Simulation summary

As measured, LuTaO4 (P2/c) has a volume of 11.92 Å³/atom (diffraction). r²SCAN+U predicts that M'-LuTaO4 [P2/c] has a volume of 11.9 Å³/atom.

HSE06+D3 predicts that BaSiOTeSe [Pna21] has a volume of 25.1 Å³/atom.

r²SCAN predicts that MnFeNi2 [P4/mmm] has a volume of 11.8 Å³/atom.

r²SCAN+rVV10 predicts that Rb5Nb4VO15 [P4] has a volume of 15.3 Å³/atom.

r²SCAN+rVV10 gives CsRh3Se5 [C2/m] a volume of 22.3 Å³/atom.

Experimentally, Sc2Ir5SiB2 (P4/mbm) has a volume of 13.06 Å³/atom (diffraction). r²SCAN predicts that Sc2Ir5SiB2 [P4/mbm] has a volume of 13.1 Å³/atom.

r²SCAN+D4 predicts that PCl5 [P-43m] has a volume of 29.8 Å³/atom.

r²SCAN predicts that PtBe5 [P63mc] has a volume of 8.8 Å³/atom.

PBE predicts that Rb2Li8Be2O7 [Cm] has a volume of 11.5 Å³/atom.

PBE gives Pb2(BF4)F3 [Cc] a volume of 20.0 Å³/atom.

r²SCAN predicts that YNi3BeB [P6/mmm] has a volume of 11.7 Å³/atom.

r²SCAN+U+rVV10 gives Fe2PdCl8 [C2/m] a volume of 26.1 Å³/atom.